{"compound": "In2Al3As3P2", "space_group": "R3m", "method": "rSCAN", "calculated lowest direct band-gap energy E_dir [eV]": 1.815}
{"compound": "Ba2Mg2Se3S", "space_group": "Pmm2", "method": "DD-r²SCANH", "calculated band gap Eg [eV]": 3.57}
{"compound": "Mg6La4CdAg", "space_group": "Fmm2", "method": "GGA-PBEsol", "E_form [eV atom⁻¹]": -0.15}
{"compound": "CeCoGe3", "space_group": "I4mm", "system": "+0.5% uniaxial deformation along [100]", "measured": "unstrained CeCoGe3 (I4mm): volume 18.34 Å³/atom (diffraction)", "method": "HSE06", "V/N [Å^3/atom]": 17.4}
{"compound": "zinc-blende MgSe", "space_group": "F-43m", "method": "r²SCAN", "remark": "without LO-TO splitting", "highest optical phonon frequency at Γ [1/cm]": 272}
{"compound": "γ-TiAl", "system": "-2% uniaxial deformation along [001]", "method": "optB88-vdW", "lowest ω_opt(Γ) (< 0 if imaginary) [1/cm]": 258.1}
{"compound": "CaY2S3O", "space_group": "Cm", "method": "HSE06", "E_form [eV atom⁻¹]": -2.61}
{"compound": "Hf2V3Pt", "space_group": "R-3m", "method": "r²SCAN", "E_form [eV atom⁻¹]": -0.48}
{"compound": "AgBO2", "space_group": "C2/m", "method": "rev-vdW-DF2", "direction-averaged hole mass mh (harmonic mean) [m_e]": 1.969}
{"compound": "bromellite (BeO)", "system": "+1% uniaxial deformation along [11-20]", "measured": "unstrained BeO (P63mc): band gap 10.6 eV", "method": "DD-r²SCANH", "calculated band gap Eg [eV]": 11.42}
{"compound": "ordered Sc0.2Ga0.8N", "space_group": "I4/m", "method": "PET-OMAD-S+D3(BJ) (machine-learned potential)", "E_form [eV atom⁻¹]": -0.66}
{"compound": "Cu4Bi", "space_group": "I4/m", "method": "MACE-MPA-0 (machine-learned potential)", "E_form [eV atom⁻¹]": 0.20}
{"compound": "Hf6PtAl2", "space_group": "P-62m", "system": "(11-20) in-plane biaxial strain of -2%", "method": "GGA-PBEsol", "V/N [Å^3/atom]": 19.2}
{"compound": "Ca4As2HI", "space_group": "R-3m", "method": "PET-OMat-S (machine-learned potential)", "Voigt–Reuss–Hill shear modulus [GPa]": 14.73, "Hill-averaged Young's modulus [GPa]": 37.74, "elastic stiffness coefficient c11 [GPa]": 59.66, "elastic stiffness coefficient c12 [GPa]": 25.62, "elastic stiffness coefficient c13 [GPa]": 22.40, "elastic stiffness coefficient c33 [GPa]": 26.22}
{"compound": "Cr5W", "space_group": "C2/m", "method": "GGA-PBEsol", "average distance from the Cr site to its 14 nearest neighbors [Å]": 2.659}
{"compound": "ZnIn2SnSb4", "space_group": "I-42m", "method": "r²SCAN", "remark": "without LO-TO splitting", "highest optical phonon frequency at Γ [1/cm]": 187}
{"compound": "NbPd", "space_group": "Pmma", "method": "GGA-PBEsol", "B0 [GPa]": 213}
{"compound": "Ca2RhAuN", "space_group": "P4/mmm", "method": "HSE06", "E_form [eV atom⁻¹]": -0.70}
{"compound": "Li4ZrS4", "space_group": "I-42m", "method": "HSE06", "V/N [Å^3/atom]": 22.0}
{"compound": "CsKCd2As2", "space_group": "P-3m1", "method": "HSE06", "E_form [eV atom⁻¹]": -0.47}
{"compound": "Sr3Ga2O6", "space_group": "I4/mmm", "method": "HSE06", "V/N [Å^3/atom]": 13.6}
{"compound": "BaLaNO", "space_group": "R3m", "method": "mBJ", "direction-averaged hole mass mh (harmonic mean) [m_e]": 1.170}
{"compound": "KInO2", "space_group": "P63/mmc", "method": "PBE0", "V/N [Å^3/atom]": 14.5}
{"compound": "In2Al2PSb3", "space_group": "R3m", "method": "GGA-PBEsol", "average DOS within approximately ±0.2 eV of the Fermi level [states/eV per atom]": 0.052}
{"compound": "MnFe2Ni3", "space_group": "P2/m", "method": "r²SCAN", "remark": "doubtful: it relaxed to a cell whose proportions differ from the given one's by over 8%", "lowest ω_opt(Γ) (< 0 if imaginary) [1/cm]": -40.68}
{"compound": "CdHgC4N4Se3S", "space_group": "P1", "method": "GGA-PBEsol", "mean clamped-ion dielectric constant": 3.603, "orientationally averaged refractive index in the long-wavelength limit": 1.898}
{"compound": "Ta2TiN3", "space_group": "Cm", "method": "GGA-PBEsol", "vL (polycrystal) [km s⁻¹]": 7.176, "transverse sound velocity vt of the polycrystalline aggregate [km s⁻¹]": 4.278, "ΘD (elastic) [K]": 648.6}
{"compound": "CdAs2", "space_group": "I4122", "system": "+1.6% uniaxial strain along [001]", "method": "PET-OMAD-S (machine-learned potential)", "lowest ω_opt(Γ) (< 0 if imaginary) [1/cm]": 47.30}
{"compound": "LaZrZn2Sb2", "space_group": "P-3m1", "method": "r²SCAN", "calculated band gap Eg [eV]": 0.00}
{"compound": "SrCaSc4O8", "space_group": "F-43m", "system": "(110) biaxial strain, ε∥ = +2.25%, ε⊥ = 0", "method": "r²SCANh", "calculated lowest direct band-gap energy E_dir [eV]": 5.325}
{"compound": "fluorite-type PtSn2", "method": "LDA", "B0 [GPa]": 114}
{"compound": "KHTe", "space_group": "P2_1/m", "method": "GGA-PBEsol", "density [g cm⁻³]": 3.155, "average nearest-neighbour interatomic distance [Å]": 2.129, "unit cell dimension a [Å]": 4.755, "b [Å]": 5.359, "c-axis length [Å]": 7.174, "conventional unit cell angle β [deg]": 105.1}